First-principles data

Calculations on rhombohedral NiF3 (space group R-3c) with GGA-PBE (remark: doubtful) yield a maximum site-projected spin moment of 0.814 μ_B.
Calculations on 4H-silicon carbide (at a pressure of 9 GPa) with GGA-PBE yield an ε_s of 10.3. As measured, SiC (4H, P63mc) at ambient pressure has a static permittivity of 9.66 (300 K).
With PBE+D3(BJ), we obtain for BiSbTe3 (space group R3m) (+4.5% shear strain between [11-20] and [1-100]) an E_strain of 5.987 meV/atom and a σ_shear of 1.281 GPa.
With BLYP, we obtain for ScAlN₂ (space group R3̄m) (remark: doubtful: it includes the strain energy of another functional's geometry) an E_form of -1.54 eV per atom.
With CHGNet 0.3.0 (machine-learned potential), we obtain for chalcopyrite magnesium silicon nitride (space group I4̄2d) (biaxially strained by -3.6% in the (001) plane) (remark: without LO-TO splitting) an ω_max(Γ) of 770 cm⁻¹. In the lab, unstrained MgSiN2 (wurtzite-derived orthorhombic, Pna21) shows a highest zone-centre phonon of 1026 cm⁻¹ (powder, Raman).
With GGA-PBE, we obtain for anatase-type zirconia (space group I4₁/amd) (remark: without LO-TO splitting) an ω_max(Γ) of 597 cm⁻¹. In experiments on ZrO2 (monoclinic, P21/c), the highest zone-centre phonon is 753 cm⁻¹ (powder, Raman spectroscopy).
Calculations on MoWS₄ (space group P3̄m1) with rev-vdW-DF2 yield a density of 6.290 g/cm³, a mean distance to the closest neighbouring atom of 2.413 Å, a unit-cell edge length a of 3.170 Å, a cell length c of 24.76 Å and an average distance from the S site to its 3 nearest neighbors of 2.413 Å.
Calculations on TaMoN₂ (space group P3̄m1) with BLYP yield an average volume per atom of 11.0 A^3/atom.
With PET-MAD-S 1.6 (machine-learned potential), we obtain for GaAl₄P₂Sb₃ (space group R3m) (-2.25% equibiaxial strain in (101̄0), other strain components zero) an E_strain of 12.68 meV/atom and an average in-plane stress (σ_xx + σ_yy)/2 (tensile > 0) of -3.694 GPa.
With GGA-PBEsol, we obtain for VTa₂NbO₈ (space group Pmmm) a unit-cell edge length a of 2.966 Å, a unit cell dimension b of 6.754 Å, a cell length c of 6.803 Å, a density of 7.720 g/cm³ and a mean distance to the closest neighbouring atom of 1.999 Å.
Calculations on TiO2-II (space group Pbcn) with GGA-PBEsol yield a frequency of the lowest Γ-point optical mode (negative values denote imaginary frequencies) of 147.1 cm⁻¹, an average ε_∞ of 7.511 and an isotropically averaged refractive index n(λ → ∞) of 2.741. Experimentally, TiO2 (anatase, I41/amd) has a refractive index of 2.49 (visible). Experimentally, TiO2 (rutile, P42/mnm) has an electronic permittivity of 7.37 (weighted mean over directions).
Calculations on Ba2RuVO6 (space group P4/mmm) (+2% uniaxial strain along [110], other dimensions held) with GGA-PBE yield a net spin moment of 0.15 Bohr magnetons per atom.
With GGA-PBEsol, we obtain for TaNbN (space group P4/nmm) an elastic constant C33 of 430.5 GPa and an elastic constant C44 of 95.62 GPa.
With GGA-PBEsol, we obtain for YGdCuO4 (space group Cmcm) (on the lattice of LaGdCuO4) a net spin moment of 1.00 Bohr magnetons per atom.
Calculations on HfVSSe₃ (space group P3m1) with vdW-DF2 yield a density of electronic states g(E) within roughly 0.4 eV on either side of the Fermi level of 0.444 states/eV per atom, a spin polarization P close to the Fermi level of 66.74 % and a maximum site-projected spin moment of 1.386 μ_B.
Calculations on CaCdO₂ (space group P4/mmm) (biaxially strained by +3.6% in the (001) plane) with LDA (remark: without LO-TO splitting) yield an ω_max(Γ) of 455 cm⁻¹.
Calculations on Ba2LuNbO6 (space group Fm-3m) with GGA-PBE yield a density of 7.075 g/cm³, a mean distance to the closest neighbouring atom of 2.225 Å, a unit-cell edge length a of 8.432 Å and an average distance from the Lu site to its 6 nearest neighbors of 2.204 Å.
Calculations on Cd3SSe2 (space group R3) with r²SCAN yield an average volume per atom of 27.7 A^3/atom.
Calculations on In2Ga3As5 (space group I-4m2) (+2.25% uniaxial strain along [110]) with MACE-MPA-0 (machine-learned potential) yield a frequency of the lowest Γ-point optical mode (negative values denote imaginary frequencies) of 48.01 cm⁻¹.
Calculations on B2NSb (space group P3m1) with GGA-PBEsol yield a density of electronic states g(E) within roughly 0.2 eV on either side of the Fermi level of 0.249 states/eV per atom and a mean Fermi velocity ⟨v_F⟩ of 4.383 10⁵ m/s.
With PBE+D3(BJ), we obtain for In₄AlGaSe₃S₃ (space group Cm) (biaxially strained by -1% in the (001) plane) an average volume per atom of 23.7 A^3/atom.
Calculations on 1T-rhodium ditelluride (space group P3̄m1) with r2SCAN+rVV10 yield a density of electronic states g(E) within roughly 0.2 eV on either side of the Fermi level of 0.520 states/eV per atom and a mean Fermi velocity ⟨v_F⟩ of 6.422 10⁵ m/s.
Calculations on zinc blende gallium arsenide (biaxially strained by -2% in the (110) plane) with GW (G0W0 from PBE) yield a calculated E_g (direct) of 1.106 eV. Measurements on unstrained GaAs (F-43m) find a band gap of 1.43 eV (bulk).
Calculations on SrGa₂As₂ (space group P2₁/c) (biaxially strained by -1% in the (001) plane) with TASK yield a conduction-band effective mass of 0.38 m0.
Calculations on SrAg₄PbO₄ (space group C2) (biaxially strained by +3% in the (010) plane) with r²SCAN yield a calculated band gap E_g of 2.17 eV.
Calculations on GeSiO₄ (space group P2₁) with GGA-PBE (remark: doubtful) yield a directionally averaged hole effective mass (harmonic mean) of 2.857 m0.
With PET-OMat-S (machine-learned potential), we obtain for NbSiC₂ (space group P3m1) (remark: without LO-TO splitting) an ω_max(Γ) of 799 cm⁻¹.
Calculations on MgZnO₂ (space group P3̄m1) (-1.2% [112̄0] uniaxial strain) with GGA-PBEsol yield an average volume per atom of 9.5 A^3/atom.
Calculations on Sn₃S₂Se (space group Immm) (-3% equibiaxial strain in (100), other strain components zero) with GGA-PBEsol yield a mean distance to the closest neighbouring atom of 2.821 Å, a d_min(S–first shell) of 2.822 Å and a maximum distance from S to its first-shell neighbors of 2.835 Å.
Calculations on Cu2CdGeO4 (space group I4mm) with MS2 (remark: doubtful: it includes the strain energy of another functional's geometry) yield an E_form of -0.77 eV per atom.
With GGA-PBEsol, we obtain for ZrVSiGe (space group Pmm2) (biaxially strained by +1.2% in the (001) plane) an average volume per atom of 16.1 A^3/atom.
Calculations on Ni2Cu3 (space group C2/m) (+1.2% biaxial strain in the (001) plane) with GGA-PBE yield an E_strain of 2.093 meV/atom and an average in-plane stress (σ_xx + σ_yy)/2 (tensile > 0) of 2.518 GPa.